Simulation summary

DFT (PBE) predicts that ReAg [#65] has a volume per atom of 16.1 Å³/atom.

Stillinger-Weber (force field) predicts that Hg4S3Se [#156] has a volume per atom of 25.8 Å³/atom.

EAM (force field) predicts that γ′-Cu3Al (biaxially strained by +0.5% in the (010) plane) has a volume per atom of 12.5 Å³/atom.

DFT (PBEsol) predicts that Ba2HfZrO6 [P4/mmm] has a volume per atom of 14.5 Å³/atom.

DFT (PBEsol) gives TiAg [P-6m2] a volume per atom of 16.4 Å³/atom. In the lab, TiAg (P4/mmm) shows a volume of 17.17 Å³/atom (diffraction).

CHGNet 0.3.0 (machine-learned potential) predicts that rock-salt cadmium sulfide [#225] has a volume per atom of 20.8 Å³/atom. Experiment gives CdS (F-43m) a volume of 24.81 Å³/atom (diffraction).

WC predicts that HgMnSSe [P3m1] (remark: not the ground state) has a volume per atom of 25.5 Å³/atom.

DFT (PBEsol) gives InBSb2 [#160] a volume per atom of 25.3 Å³/atom.